formula; space group; case; experiment; functional; remark; result
AuNiSn; P-62m, no. 189; +1.6% (11-20) biaxial strain; -; DFT-r2SCAN; -; strain normal to the (11-20) plane -2.460 %
Sb2S3; P21/m; -; Sb2S3 (Pnma): volume 24.16 Å³/atom (diffraction); DFT (LDA); -; volume 23.6 Å³/atom
CTaTi2; Cmmm, no. 65; -; -; MS2; -; "density of states within about 0.2 eV of the Fermi level 0.722 states/eV per atom; mean Fermi velocity 2.605 10⁵ m/s"
CuGaPdPt; P4mm, no. 99; -; -; HSEsol; -; calculated band gap 0.00 eV
Ag2Ba; P6/mmm, no. 191; -; -; DFT-PBEsol; -; "density of states within about 0.2 eV of the Fermi level 0.419 states/eV per atom; mean Fermi velocity 5.807 10⁵ m/s; shear modulus (Hill average) 16.74 GPa; Young's modulus (Hill average) 43.91 GPa; elastic constant C11 75.27 GPa; elastic constant C12 42.67 GPa"
Cu4PbS4Se2Si; Cm, no. 8; -1.2% (001) biaxial strain; -; r2SCAN+SOC; -; density of states within about 0.4 eV of the Fermi level 0.311 states/eV per atom
C2GaNb3; P63/mmc, no. 194; -; -; SevenNet-0 (machine-learned potential); without LO-TO splitting; highest zone-center phonon 579 cm-1
Al2O7W2; C2/m, no. 12; 10 GPa; -; HSE03; -; volume 10.2 Å³/atom
titanium orthosilicate; P21, no. 4; at the lattice parameters of SiGeO4; -; DFT-HSE06; -; calculated smallest direct gap 5.516 eV
BaCl4Sr; P4/mmm, no. 123; +1.6% (110) biaxial strain; -; TASK; -; hole mass (harmonic mean over directions) 1.241 m_e
C7H6N4O; P-1, no. 2; -; -; HSE06+D3(BJ); doubtful: it includes the strain energy of another functional's geometry; formation energy 0.10 eV/atom
C4H4GaI3N2; P-1, no. 2; -1.6% (001) biaxial strain; -; r2SCAN+D3(BJ); -; "energy relative to the unstrained cell 0.523 meV/atom; mean in-plane stress, positive in tension -0.284 GPa"